Calculated properties

formula & symmetry & case & functional & remark & result & experiment \\
\hline
PdAuCu2Sn2 & I4mm & (100) surface, 6.0 Å film & DFT-PBE & - & average nearest-neighbor distance 2.668 Å; extent of the slab's atomic coordinates along the surface normal 4.089 Å; shortest interatomic distance d$_{min}$ 2.586 Å & - \\
O3-NaO$_{2}$Sc & - & (11$\bar{2}$0)-oriented surface, 6.3 Å film & RPBE & - & ionization potential (IP) 4.19 eV & - \\
InGaAl2N4 & I-4 & (100) surface, 11.3 Å film & DFT-r2SCAN & - & E$_{vac}$ − E$_{CBM}$ 4.41 eV & - \\
monoclinic CoIrSi$_{2}$ & P2$_{1}$ & (001)-oriented surface, 4.6 Å film & DFT-PBE & - & γ$_{surf}$ 1.46 J/m^2 & - \\
MgSn3Se4 & Pm-3m & - & MACE-MPA-0 (machine-learned potential) & - & formation energy -0.58 eV atom⁻¹ & - \\
orthorhombic GeSiTh$_{2}$ & Pmc2$_{1}$ & - & DFT-PBEsol & - & atomic volume 24.2 Å3/atom & - \\
orthorhombic Pt$_{3}$Ta & Pmmn & - & DFT-PBEsol & - & atomic volume 15.4 Å3/atom & volume 15.39 Å³/atom (diffraction) \\
triclinic Al$_{8}$C$_{3}$Si$_{3}$ & P1 & - & rev-vdW-DF2 & - & DOS within ~0.4 eV of E$_{F}$ 0.208 states/eV per atom & - \\
rhombohedral GaInO$_{3}$ & R$\bar{3}$ & - & PBE+D3(BJ) & - & formation energy -1.74 eV atom⁻¹ & - \\
monoclinic CdHg$_{3}$Mg$_{2}$Te$_{6}$ & C2 & - & PET-MAD-S 1.6+D3(BJ) (machine-learned potential) & - & incompressibility 40 GPa & - \\
Hf2Ti2C3N & R-3m & (11-20) surface, 6.3 Å film & DFT (LDA) & doubtful: it includes the strain energy of another functional's geometry & γ$_{surf}$ 3.71 J/m^2 & - \\
Rb2ZnNiCl6 & P-3m1 & - & MACE-MPA-0+D3(BJ) (machine-learned potential) & - & arithmetic mean of the Voigt and Reuss shear moduli 7.83 GPa; isotropic Young's modulus in the Voigt–Reuss–Hill (VRH) scheme 20.78 GPa; Γ-point frequency of the computational cell's topmost phonon branch 264.2 cm⁻¹; mixing energy relative to RbNiCl$_{3}$ and RbZnCl$_{3}$ in the P63/mmc structure -3.130 meV per atom; ν$_{H}$ 0.326 & - \\
trigonal S$_{2}$Ti & P$\bar{3}$m1 & 2D form, 2 layers & DFT-PBE & doubtful & DOS within ~0.2 eV of E$_{F}$ 0.138 states/eV per atom & - \\
monoclinic CrP$_{2}$Se$_{8}$V & C2 & 2D form, 1 layer & DFT (LDA) & - & work function 5.15 eV & - \\
Sn2CGe & R3m & In substituting for Sn (3-fold site), 1 in 14 & DFT-PBEsol & - & cell parameter a 3.874 Å; lattice parameter c 19.96 Å; avg. dopant–NN distance (3 neighbors) 2.360 Å; ΔV/V (per-atom volumes) -0.753 % & - \\
orthorhombic Se$_{2}$Ti$_{9}$ & Pbam & (010)-oriented surface, 23.0 Å film & DFT (LDA) & - & work function 3.64 eV & - \\
beta-CeIr$_{2}$Si$_{2}$ & - & neutral missing Si atom (5-fold site), 30-atom cell & DFT-r2SCAN & - & DOS within ~0.4 eV of E$_{F}$ 0.834 states/eV per atom; near-E$_{F}$ spin polarization 37.03 %; maximum site-projected spin moment 0.639 Bohr magnetons & - \\
orthorhombic AgInSn & Amm2 & (010)-oriented surface, 3.5 Å film & DFT-PBE & - & work function 4.03 eV & - \\
orthorhombic PdSe$_{5}$Ta$_{2}$ & Cmcm & 2D form, 1 layer & optB88-vdW & - & work function 5.19 eV & - \\
HfMoCN & P3m1 & (11-20) surface, 4.5 Å film & DFT-r2SCAN & - & work function 3.82 eV & - \\
Sb4Se3Te3 & Cm & sheet, 2 layers & PBE+D3(BJ) & - & average electron effective mass 0.10 m₀ & - \\
trigonal N$_{3}$Ti$_{2}$Zr & P$\bar{3}$m1 & (10$\bar{1}$0)-oriented surface, 10.6 Å film & r²SCAN+rVV10 & - & DOS within ~0.2 eV of E$_{F}$ 0.451 states/eV per atom & - \\
Pt3Se4S2 & R3 & - & r²SCAN+D3(BJ)-ATM & doubtful: it relaxed to a cell whose proportions differ from the given one's by over 8% & atomic volume 20.7 Å3/atom & - \\
monoclinic GeSb$_{2}$SeTe$_{3}$ & Cm & 2D form, 1 layer & HSE06@PBE & doubtful & ionization potential (IP) 4.80 eV & - \\